r²SCAN predicts that ZrTi2N3 in I4/mmm has a mean atomic volume of 10 A^3/atom.
GGA-PBE gives InAlPSb in Pmm2 (+1.5% biaxial strain in the (010) plane) a mean atomic volume of 28 A^3/atom.
GGA-PBEsol gives NiAs-type chromium antimonide (spins ferromagnetic) a mean atomic volume of 19 A^3/atom. Experiment gives CrSb (P63/mmc) a volume of 19.88 Å³/atom (diffraction).
CHGNet 0.3.0 (machine-learned potential) gives Ge5Sn in I-4m2 (-0.75% uniaxial strain along [001]) (remark: doubtful: it relaxed to a cell whose proportions differ from the given one's by over 8%) a mean atomic volume of 26 A^3/atom.
r²SCAN gives zinc-blende boron phosphide in F-43m a mean atomic volume of 12 A^3/atom. Measurements on it find a volume of 11.77 Å³/atom (diffraction).
WC gives HgPbSe2 in P3m1 a mean atomic volume of 33 A^3/atom.
GGA-PBE gives Mg2Be2TeSe3 in R3m a mean atomic volume of 24 A^3/atom.
Buckingham (force field) gives anatase TiO2 in I41/amd a mean atomic volume of 11 A^3/atom. Measurements on it find a volume of 11.36 Å³/atom (diffraction).
BLYP gives InGa2AlP4 in P-4m2 a mean atomic volume of 24 A^3/atom.
MACE-MPA-0 (machine-learned potential) predicts that Ta2WAl9 in Fmmm has a mean atomic volume of 15 A^3/atom.
GGA-PBEsol predicts that Ge4ScBi3Te10 in Pm has a mean atomic volume of 31 A^3/atom.
rev-vdW-DF2 predicts that WAl in Cmmm has a mean atomic volume of 15 A^3/atom.
PBE+U gives KBaNiO3 in Cmce a mean atomic volume of 18 A^3/atom.
r²SCAN gives B-tantala a mean atomic volume of 12 A^3/atom. Measurements on Ta2O5 (Pmmm) find a volume of 12.73 Å³/atom (diffraction).
PET-MAD-S 1.6 (machine-learned potential) gives LaAu2Si2 in I4/mmm (-1% biaxial strain in the (001) plane) a mean atomic volume of 19 A^3/atom. When unstrained LaAu2Si2 (I4/mmm) is measured, the volume is 19.15 Å³/atom (diffraction).
GGA-PBEsol predicts that Fe5Co2MnNi2 in P4/mmm has a mean atomic volume of 11 A^3/atom.
WC predicts that cubic SRO has a mean atomic volume of 12 A^3/atom. When SrRuO3 (Pnma) is measured, the volume is 12.08 Å³/atom (diffraction).
LDA gives Ba2ZnN2 in I4/mmm (-1% biaxial strain in the (100) plane) a mean atomic volume of 21 A^3/atom. As measured, unstrained Ba2ZnN2 (I4/mmm) has a volume of 22.51 Å³/atom (diffraction).
SevenNet-0 (machine-learned potential) gives TiSiAs2O in Cm (remark: doubtful: it relaxed to a cell whose proportions differ from the given one's by over 8%) a mean atomic volume of 18 A^3/atom.
revTPSS gives Fe3NiP4 in Pm a mean atomic volume of 11 A^3/atom.
GGA-PBEsol gives Sr2VReO6 in Fm-3m a mean atomic volume of 12 A^3/atom.
GGA-PBE predicts that GaAl2PAs2 in P3m1 (+0.75% uniaxial strain along [0001]) has a mean atomic volume of 23 A^3/atom.
GGA-PBE predicts that Mg3NiC4 in Immm has a mean atomic volume of 11 A^3/atom.
PBE+D3(BJ) predicts that tungsten ditelluride in Pmn2_1 has a mean atomic volume of 25 A^3/atom.
GGA-PBEsol predicts that Mg4VN4 in P-43m (spins alternating (001) planes) has a mean atomic volume of 12 A^3/atom.
rev-vdW-DF2 gives Cd4S2SeTe in Pmm2 a mean atomic volume of 25 A^3/atom.
r²SCAN gives ZrNbIr2 in Amm2 a mean atomic volume of 17 A^3/atom.
GGA-PBEsol predicts that ordered CdS0.5Se0.5 in R-3m has a mean atomic volume of 21 A^3/atom.
PBE+U gives BaCa3Mn4F16 in Cm a mean atomic volume of 15 A^3/atom.
MACE-MPA-0 (machine-learned potential) predicts that ordered NiGe0.25Si0.75 in Amm2 (-0.75% biaxial strain in the (001) plane) has a mean atomic volume of 12 A^3/atom.
TPSS gives HfTiN2F2 in P-4m2 a mean atomic volume of 11 A^3/atom.
r²SCAN gives face-centered cubic tantalum a mean atomic volume of 19 A^3/atom. As measured, Ta (P-421m) has a volume of 18.34 Å³/atom (diffraction).